Simulation summary

Ti2BN (space group Cmcm, No. 63) by r2SCAN meta-GGA -> atomic volume 10.1 Å³/atom
Na3PS4 (space group I-43m, No. 217) by GGA-PBEsol -> piezoelectric coefficient e33 along the direction of its maximum 1.04 C m⁻², hydrostatic piezoelectric charge coefficient 0.0 pC/N, max. k_t² 27.5 %, maximum thickness-shear mode (TSM) coupling k² 78.8 %
Ir2KTe2 (space group I4/mmm, No. 139) by r2SCAN+rVV10 -> net magnetic moment μ 0.00 Bohr magnetons per atom
MnRbSe2 (space group I-4m2, No. 119) by r2SCAN, from the Fermi surface -> mean plasma frequency 2.28 eV
ScLa3O6 (space group P21/c, No. 14) by HSE06 hybrid DFT -> net magnetic moment μ 0.00 Bohr magnetons per atom
AcHO (space group P42/mmc) by the Bethe-Salpeter equation (on r2SCAN's bands) -> Eb^BSE (lowest singlet exciton) 0.326 eV, energy offset ΔE of the lowest optically bright exciton from the lowest singlet state 0.000 meV, total oscillator strength of the lowest bright exciton 0.52 per nm³, oscillator strength f of the lowest-energy bright exciton, maximized over light polarization 1.6 per nm³
TiCaO2 (space group P-6m2, No. 187) by r2SCAN meta-GGA -> E_form -2.83 eV/atom
Th2C (space group Fd-3m, No. 227) by r2SCAN meta-GGA -> largest local moment 0.06 μ_B, saturation magnetization 0.09 T, Fermi-level spin polarization magnitude 21 %
HgCs2I2F2 (space group I4/mmm, No. 139) by r2SCAN+rVV10 -> net magnetic moment μ 0.00 Bohr magnetons per atom
HgAl2Te4 (space group I-4) by r2SCAN+rVV10 -> static dielectric constant κ 11.9
RbLaS2 (space group R-3m) by r2SCAN meta-GGA -> atomic volume 30.9 Å³/atom; vs observed: volume 30.54 Å³/atom (293 K, diffraction)
Tc2PaSi2 (space group I4/mmm, No. 139) by r2SCAN meta-GGA -> E_form -0.61 eV/atom
CsBe2(BO3)F2 (space group R32) by r2SCAN meta-GGA -> net magnetic moment μ 0.00 Bohr magnetons per atom
Cu2SrO2 (space group I41/amd, No. 141), temperature: 300 by Boltzmann equation in PET-MAD, on a structure that the potential relaxed and DFT didn't -> ratio of coherences' conductivity κC to total lattice thermal conductivity at 300 K (Boltzmann equation, machine-learned force field) 16 %, 4-phonon scattering normalised by total scattering for heat-transporting modes at 300 K (phonon Boltzmann equation, MLFF) 21 %, phonon mean free path at 50% cumulative lattice thermal conductivity at 300 K (BTE, machine-learning potential) 6.7 nm
Pd2KSb2 (space group I4/mmm, No. 139) by r2SCAN meta-GGA -> avg. imaginary dielectric constant from band-to-band transitions (800–2500 nm) 26.0, spectrally averaged (700–1350 nm) volume-normalised absorption of a small nanosphere in water 8.5 μm² per μm³, spectrally averaged (400–700 nm) volume-normalised absorption of a small nanosphere in water 32.8 μm² per μm³
TaBiO4 (space group P2/c, No. 13) by r2SCAN meta-GGA -> E_form -2.40 eV/atom
SnGeS3 (space group Ima2, No. 46) by r2SCAN+rVV10 -> computed Eg^dir 1.96 eV; vs observed: SnGeS3 (P21/c): band gap 2.23 eV
Mo5N6 (space group P63/mcm, No. 193) by r2SCAN meta-GGA -> E_form -0.47 eV/atom
BiLi2Sb (space group P4/mmm, No. 123) by r2SCAN meta-GGA -> photon-energy span of the optically clear window above the lowest-lying plasmon mode 0.00 eV, spectral width of the hyperbolic region 1.47 eV, CIE 1976 a,b chroma 2, L* 85, red–green coordinate a* -1, b* value -1
α-PbCsI3 (space group Pm-3m, No. 221) by HSE06 hybrid DFT -> computed Eg^dir 1.76 eV
Ba4Hg2P (space group P4/mmm) by isotropic Eliashberg theory in PBEsol -> superconducting critical temperature Tc from the isotropic Eliashberg equations 1.1 K
CrSeI (space group P42/mmc, No. 131), transition: Curie by PBE linear response, mean field -> MFA Curie temperature from linear-response Jij 367 K
TaZrN2 (space group P63/mmc, No. 194) by r2SCAN meta-GGA -> E_form -1.51 eV/atom
MgBr2 (space group Fd-3m, No. 227) by r2SCAN+rVV10 -> ρ 3.85 g cm⁻³, decomposition energy ΔEd (compound minus competing phases) -928 meV atom⁻¹, cohesive energy 3.30 eV/atom; vs observed: MgBr2 (P-3m1): density 3720 kg/m³, or 3.72 g/cm³ (298 K), cohesive energy 3.12 eV per atom (heats of formation)